First-principles data

r2SCAN+U run on Cs2HgTiF6 [Fm-3m, no. 225] finished: calculated E_gap = 2.76 eV
DFT-HSE06 run on B3PS3 [C2221, no. 20] finished: calculated E_gap = 2.08 eV
DFT-HSE06 run on Pb4SBr6 [Imm2, no. 44] finished: calculated E_gap = 2.94 eV
G0W0 with spin-orbit coupling run on BaPb2Cl6 [P-62m, no. 189] finished: calculated E_gap = 4.53 eV
DFT-r2SCAN run on V3Sb2 [C2/m, no. 12] finished: calculated E_gap = 0.00 eV [observed: V3Sb2 (R-3m): band gap = 0 eV (a metal, no gap)]
DFT-HSE06 run on LaEuFe2O6 [Pmn21, no. 31] finished: calculated E_gap = 2.38 eV
DFT-r2SCAN run on Pt2CuGa4 [P4/mmm] finished: calculated E_gap = 0.00 eV
r2SCAN+U run on WIBr2 [Cc, no. 9] finished: calculated E_gap = 3.00 eV
DFT-HSE06 run on vacancy-ordered double perovskite rubidium hexachlorotellurate finished: calculated E_gap = 3.17 eV [observed: optical gap = 2.38 eV (300 K, diffuse reflectance)]
DFT-HSE06 run on Al2ZrTe6 [Pm, no. 6] finished: calculated E_gap = 0.00 eV
DFT-HSE06 run on K2PdTe2 [Cmc21, no. 36] finished: calculated E_gap = 1.58 eV
DFT-HSE06 run on V3BrCl5 [Cm, no. 8] finished: calculated E_gap = 3.65 eV
r2SCAN+U run on cubic double perovskite Sr2MnTeO6 finished: calculated E_gap = 1.36 eV
DFT-HSE06 run on NaLiBi2O6 [R3, no. 146] finished: calculated E_gap = 1.62 eV
DFT-HSE06 run on Nd2CrN2S [Pmmn, no. 59] (remark: 4f levels left out) finished: calculated E_gap = 0.61 eV
DFT-PBE run on calcium hexafluorosilicate (CaSiF6) [R-3, no. 148] finished: calculated E_gap = 7.42 eV